We ran GW (G₀W₀@PBE) on chlorine azide (space group #36) (under 2 GPa) and found that its calculated band gap is 5.3 eV. We ran TPSSh on Sn3Pb3S2Se4 (space group #5) ((010) plane strained biaxially by -0.5%) (remark: doubtful: the run may have ended in a false, metastable or unconverged electronic or spin state) and found that its calculated band gap is 0.2 eV. When rocksalt silver monochloride is calculated with evGW0@PBEsol, the calculated band gap is 2.3 eV. As measured, AgCl (Fm-3m) has a band gap of 3.2 eV (rock-salt, 300 K, indirect). We ran DFT-r2SCAN on TaRhCu2 (space group I-4m2) and found that its calculated band gap is 0.0 eV. We ran DFT (LDA) on Tl3IBr2 (space group #71) and found that its calculated band gap is 1.3 eV. When ZrTa2N (space group #129) is calculated with WC, the calculated band gap is 0.0 eV. When magnesium wolframate (space group #63) is calculated with vdW-DF-cx, the calculated band gap is 4.6 eV. In experiments on MgWO4 (P2/c), the band gap is 4.95 eV (77 K, excitation threshold of thermally stimulated luminescence). We ran DFT (LDA) on Al6PAs4Sb (space group #156) (in the Ga6PAs4Sb lattice) and found that its calculated band gap is 0.5 eV.